First-principles data

rhombohedral AlCu2Co (space group R-3m), V_Cu⁰, 36-atom simulation cell; vdW-DF-C09; D(E) averaged from about 0.4 eV below to about 0.4 eV above E_F: 0.715 states/eV per atom; spin polarization around the Fermi energy: -47.37 %; total magnetic moment per cell: 14.16 μB; largest local spin magnetic moment μ_spin: 1.621 μB
orthorhombic ZnLiSb (space group Pmmn), Sr_Li, +0.5% (100) epitaxial strain, dopant fraction 1/8; vdW-DF-C09; D(E) averaged from about 0.4 eV below to about 0.4 eV above E_F: 0.118 states/eV per atom
Si2GeSn (space group P3m1), As substituting for Ge (next to 1 Si and 3 Sn), 1 in 8; LDA; D(E) averaged from about 0.4 eV below to about 0.4 eV above E_F: 0.146 states/eV per atom
NbSiC2 (space group R3m), Al substituting for Si, 25% Al; r²SCAN; D(E) averaged from about 0.4 eV below to about 0.4 eV above E_F: 0.342 states/eV per atom
Nb2W2Mo (space group Cm), Zr substituting for Nb (8-fold site), 16.7% Zr; GGA-PBEsol; D(E) averaged from about 0.4 eV below to about 0.4 eV above E_F: 0.640 states/eV per atom
TiSe2, Sc substituting for Ti in a sheet, 14.3% Sc; GFN1-xTB (tight binding); D(E) averaged from about 0.4 eV below to about 0.4 eV above E_F: 0.904 states/eV per atom
InBi (space group P63/mmc), (11-20) surface, 8.7 Å film; r²SCAN; D(E) averaged from about 0.4 eV below to about 0.4 eV above E_F: 0.629 states/eV per atom
TaNbC2 (space group Pmm2); GGA-PBE; D(E) averaged from about 0.4 eV below to about 0.4 eV above E_F: 0.737 states/eV per atom
trigonal WSTe (space group P3m1), As_Te (site 1 of 4), 1 of 12 replaced; GGA-PBE (remark: doubtful); D(E) averaged from about 0.4 eV below to about 0.4 eV above E_F: 0.177 states/eV per atom
ZrTiSi4 (space group F222), W substituting for Ti, 16.7% W; optB88-vdW; D(E) averaged from about 0.4 eV below to about 0.4 eV above E_F: 0.338 states/eV per atom
cubic NbC, N_i⁰, 54-atom simulation cell; LDA; D(E) averaged from about 0.4 eV below to about 0.4 eV above E_F: 0.355 states/eV per atom
rock-salt SiC (space group Fm-3m); GGA-PBE (remark: doubtful); D(E) averaged from about 0.4 eV below to about 0.4 eV above E_F: 0.122 states/eV per atom
orthorhombic TiB (space group Pnma), P_B, 1 of 16 replaced; r²SCAN; D(E) averaged from about 0.4 eV below to about 0.4 eV above E_F: 0.464 states/eV per atom
monoclinic Al2Ga2N2AsP (space group P2), Si_P, 1 of 4 replaced; r²SCAN; D(E) averaged from about 0.4 eV below to about 0.4 eV above E_F: 0.153 states/eV per atom
orthorhombic NbTaV2S8 (space group Immm); GGA-PBE; D(E) averaged from about 0.4 eV below to about 0.4 eV above E_F: 0.647 states/eV per atom
tetragonal IrBa2O4 (space group I4/mmm); LDA; D(E) averaged from about 0.4 eV below to about 0.4 eV above E_F: 0.425 states/eV per atom
orthorhombic Co2Hf3Si3 (space group Cmcm), Ti_Hf (15-fold site), 8.33% Ti doping; GGA-PBEsol; D(E) averaged from about 0.4 eV below to about 0.4 eV above E_F: 0.731 states/eV per atom
full-Heusler SnCo2V; WC (remark: doubtful); D(E) averaged from about 0.4 eV below to about 0.4 eV above E_F: 0.907 states/eV per atom; spin polarization around the Fermi energy: 48.10 %
D023 Al3Zr (space group I4/mmm), Ta_Zr, 12.5% Ta doping; r²SCAN; D(E) averaged from about 0.4 eV below to about 0.4 eV above E_F: 0.259 states/eV per atom
ZrTaSnSe6 (space group P3m1), neutral Se interstitial, 36-atom cell; r²SCAN+D3(BJ); D(E) averaged from about 0.4 eV below to about 0.4 eV above E_F: 0.256 states/eV per atom
trigonal Ga2InAsSb2 (space group P3m1), Sn_Sb (next to 1 Ga and 3 In), 1 of 8 replaced; rSCAN; D(E) averaged from about 0.4 eV below to about 0.4 eV above E_F: 0.105 states/eV per atom
orthorhombic NiPtMo (space group Imm2); RPBE; D(E) averaged from about 0.4 eV below to about 0.4 eV above E_F: 0.680 states/eV per atom
rhombohedral Si4GeSn3 (space group R3m); GGA-PBE; D(E) averaged from about 0.4 eV below to about 0.4 eV above E_F: 0.144 states/eV per atom
hexagonal MnB2 (space group P6/mmm); WC; D(E) averaged from about 0.4 eV below to about 0.4 eV above E_F: 0.258 states/eV per atom; largest local spin magnetic moment μ_spin: 2.124 μB; vs observed: ordered moment = 2.6 μB (powder, for Mn, neutron diffraction)